Calculated properties

compound  space group  case  experiment  method  remark  result
monoclinic NaSb  P2_1/c  +3% uniaxial strain along [100], other dimensions held  -  PET-OMat-S (machine-learned potential)  -  energy relative to the unstrained cell 2.215 meV/atom; uniaxial stress, positive in tension 0.724 GPa
MgZnF4  Cmmm  -  -  RPBE  -  mean electron mass 0.51 m_e
monoclinic GeSi3Ti3Zr  Pm  -2.4% biaxial strain in the (001) plane  -  LDA (VWN)  -  theoretical band gap 0.00 eV
TlGa3AlN5  R3m  -  -  r2SCAN  -  energy of formation -0.47 eV/atom
monoclinic Al6GaP7  Cm  -  -  WC  doubtful: it includes the strain energy of another functional's geometry  energy of formation -0.57 eV/atom
orthorhombic GeSc2Te4  F222  -  -  PBEsol  -  volume 27.8 Å³/atom
orthorhombic PdSn4  Ccce  -  formation enthalpy -135 kJ/mol  PBEsol  -  energy of formation -0.30 eV/atom
Cs2CuBiI6  P4/mmm  -  -  PBEsol  -  energy of formation -0.94 eV/atom
ScPb2NbO6  Amm2  -1% biaxial strain in the (001) plane  unstrained ScPb2NbO6 (alloy, Pm-3m): band gap 3.2 eV (optical absorption edge)  BLYP  -  theoretical band gap 2.83 eV
monoclinic Br4CaCd  P2/m  -1.5% uniaxial strain along [001]  -  HSE06@PBE  -  theoretical smallest direct gap 4.158 eV
paraelectric LiO3Ta  -  -1.5% uniaxial strain along [1-100]  -  PBEsol  -  mean transverse strain 0.358 %
NbSe2  -  nanosheet, +1.5% uniaxial strain in its plane, at right angles to a shortest lattice vector, other dimensions held  -  PBE  -  lowest optical phonon at the zone centre (negative if imaginary) 122.7 cm⁻¹
tetragonal O6SnSr2Ti  P4/mmm  -  -  PW91  -  energy of formation -2.77 eV/atom
A15 SiTa3  -  -  -  PBEsol  doubtful  shear modulus (Hill average) 85.93 GPa; Young's modulus (Hill average) 226.9 GPa; elastic constant C11 376.9 GPa; elastic constant C12 127.6 GPa; Poisson's ratio (Hill average) 0.321; longitudinal speed of sound in a polycrystal 4.731 km/s
ordered MoS0.5Se1.5  -  nanosheet, +0.8% biaxial strain in its plane  -  HSE06@PBE  doubtful  ionization energy 5.76 eV
BaSb2Te4  -  nanosheet  -  HSE06  -  electron affinity 4.35 eV